- orthorhombic In2GaSb3 (space group Imm2), +0.8% uniaxial strain along [010]: DFT-PBE strain-induced change in total energy 0.392 meV/atom, axial stress under uniaxial loading (tensile positive) 0.458 GPa
- monoclinic SrLa2SnO6 (space group P2_1/c): DFT-PBEsol conduction-band effective mass 0.51 m_0
- tetragonal Ca4ZnO5 (space group I4/mmm), +3% uniaxial strain along [001]: PET-MAD-S 1.6+D3(BJ) (machine-learned potential) strain-induced change in total energy 6.809 meV/atom, axial stress under uniaxial loading (tensile positive) 5.357 GPa
- trigonal C5Si (space group P3m1), +1.5% biaxial strain in the (0001) plane: DFT-PBEsol lattice strain Δd/d0 of the (0001) planes -0.293 %
- orthorhombic gallium(III) antimonide (space group Pmmn), on the lattice of AlSb: DFT-PBEsol theoretical Eg 0.00 eV [measured: unstrained GaSb (zincblende, F-43m): band gap = 0.81 eV (4 K)]
- Ge2SSe, sheet, +1% biaxial strain in its plane: DFT-PBE ⟨dNN⟩ 2.471 angstrom, separation of the outermost nuclei along the surface normal 2.624 angstrom, shortest Se–neighbor distance in the first coordination shell 2.547 angstrom, maximum first-shell Se–neighbour separation r_max 2.634 angstrom
- cubic ordered LiMg0.5Zn0.5H3 (space group Fm-3m): PET-OMat-S (machine-learned potential) (remark: without LO-TO splitting) highest Γ-point phonon frequency 1693 cm^-1
- monoclinic sodium ferrite (space group C2/m), +0.5% biaxial strain in the (100) plane: LDA+U magnetic moment 0.00 μB per atom [measured: unstrained NaFeO2 (R-3m): saturation moment per atom = 1.25 μB (in a saturating field, pulsed-field magnetization to 25 T)]